Calculated properties

[DFT-PBE] tetragonal cerium tetraboride (CeB4) [P4/mbm]: net magnetic moment μ = 0.0 μB per atom
[r2SCAN+D3] orthorhombic Fe3Al2Si4 [Cmcm]: net magnetic moment μ = 0.0 μB per atom
[optB88-vdW] spinel cadmium dichromium tetraoxide (remark: without LO-TO splitting): highest Γ-point phonon frequency = 657 cm^-1 [experiment: highest zone-centre phonon 647 cm⁻¹ (cubic spinel, single crystal, 290 K, Raman scattering)]
[PBE+D3] orthorhombic cadmium monoantimonide (CdSb) [Pbca]: bulk modulus B = 46 GPa
[SCAN] cubic Laves phase ZrZn2: net magnetic moment μ = 0.4 μB per atom [experiment: saturation moment per atom 0.05667 μB (quoted from earlier work)]
[optB86b-vdW] orthorhombic iridium sesquisulfide (Ir2S3) [Pbcn]: E_form = -0.4 eV/atom [experiment: formation enthalpy -56 kcal/mol, or -0.486 eV/atom (298 K)]
[r2SCAN+D4] LiNO3 [R-3c]: E_form = -1.1 eV/atom [experiment: formation enthalpy -482.33 kJ/mol, or -0.9998 eV/atom (298 K)]
[r2SCAN+D4] Be2SiO4 [R-3]: bulk modulus B = 193 GPa [experiment: bulk modulus 201 GPa (phenakite, single crystal, isothermal, single-crystal XRD compression)]
[DFT-HSE06] tetragonal thorium oxide sulfide (ThOS) [P4/nmm]: unit-cell parameter a = 3.960 angstrom, cell length c = 6.749 angstrom [experiment: a = 3.96, c = 6.75 Å (tetragonal)]
[LAK] orthorhombic Cs3Cu2I5 [Pnma]: unit-cell parameter a = 10.345 angstrom, cell length b = 11.764 angstrom, cell length c = 14.483 angstrom [experiment: a = 10.147, b = 11.675, c = 14.386 Å (diffraction, on the paper's own axes)]
[DFT-PBE] L12 scandium trialuminide: cell volume per atom = 17 Å³ per atom
[revPBE+D3] wolframite-type manganese(II) molybdate [P2/c] (remark: D3 may have made this false): unit-cell parameter a = 4.701 angstrom, cell length b = 5.729 angstrom, cell length c = 4.954 angstrom, lattice angle β = 90.58 °
[RPBE] tetragonal lanthanum tetraboride (LaB4) [P4/mbm]: cell volume per atom = 11 Å³ per atom [experiment: volume 11.21 Å³/atom (diffraction)]
[revPBE] orthorhombic KV2O4(IO3)3 [Ima2]: unit-cell parameter a = 13.899 angstrom, cell length b = 11.436 angstrom, cell length c = 8.751 angstrom [experiment: a = 14.136, b = 10.201, c = 8.064 Å (293 K, diffraction, on the paper's own axes)]
[AM05] rhombohedral antimony tritelluride: cell volume per atom = 34 Å³ per atom [experiment: volume 31.97 Å³/atom (302 K, diffraction)]
[BEEF-vdW] alpha-tungsten silicide: bulk modulus B = 222 GPa [experiment: bulk modulus 222 GPa]
[HSE06+D3] AlB2-type tantalum diboride [P6/mmm]: bulk modulus B = 346 GPa [experiment: bulk modulus 336.3 GPa (AlB2-type hexagonal, powder, equation of state from high-pressure X-ray diffraction)]
[SCAN] rhombohedral manganese bismuth telluride (Bi2MnTe4) [R-3m]: bulk modulus B = 25 GPa
[HISS] monoclinic Pb2VO2(SeO3)2Cl [P2_1], r2SCAN-optimized structure: computed VBM–CBM gap = 2.9 eV [experiment: Pb2VO2(SeO3)2Cl (monoclinic): band gap 2.41 eV]
[BEEF-vdW] CsCuZrS3 [Cmcm]: unit-cell parameter a = 3.824 angstrom, cell length b = 15.702 angstrom, cell length c = 9.915 angstrom [experiment: a = 3.781 Å (single crystal, 293 K, single-crystal X-ray diffraction, on the paper's own axes)]
[optB88-vdW] cubic NbRh3 [Pm-3m]: second-order elastic constant C33 = 401 GPa, second-order elastic constant C44 = 176 GPa, second-order elastic constant C66 = 176 GPa
[optB88-vdW] orthorhombic Rb3Ti3O(PO4)3(P2O7) [Pca2_1]: unit-cell parameter a = 18.357 angstrom, cell length b = 6.345 angstrom, cell length c = 14.864 angstrom [experiment: a = 18.297, b = 6.304, c = 14.794 Å (orthorhombic, single crystal, 296.15 K, single-crystal XRD, on the paper's own axes)]
[RPBE] Ag [Fm-3m]: unit-cell parameter a = 4.211 angstrom [experiment: a = 4.086 Å (fcc, 298 K)]
[DD-r2SCANH with spin-orbit coupling] Na2CdSnS4 [C2], on the r2SCAN+rVV10 structure: computed lowest direct bandgap = 3.83 eV
[PBE0] indium(III) phosphide (InP): zone-centre transverse optical phonon frequency = 302 cm^-1 [experiment: zone-centre TO phonon 303.7 cm⁻¹ (bulk reference value)]
[G₀W₀@r2SCAN, plus r2SCAN's shift by spin-orbit coupling] vacancy-ordered double perovskite cesium hexaiodotellurate, based on the r²SCAN-rVV10 crystal structure: computed lowest direct bandgap = 2.46 eV
[revPBE+D3] Ti2AlN MAX phase: bulk modulus B = 175 GPa [experiment: bulk modulus 169 GPa (MAX phase)]
[LAK] tetragonal thallium selenide iodide (Tl6SeI4) [P4/mnc]: computed lowest direct bandgap = 2.14 eV [experiment: band gap 1.86 eV (tetragonal, direct)]
[rVV10] orthorhombic ZrSnS3 [Pnma]: computed lowest direct bandgap = 1.00 eV [experiment: band gap 1.21 eV (powder, optical measurement)]
[PBE0] cubic perovskite strontium metagermanate (remark: of the electrons alone, at long wavelengths): index of refraction = 1.99, Δn = 0.000
[revTPSS] calcite-type cadmium(II) carbonate: cell volume per atom = 12 Å³ per atom [experiment: volume 11.39 Å³/atom (diffraction)]
[B3LYP] EuGe2-type strontium digermanide: E_form = -0.5 eV/atom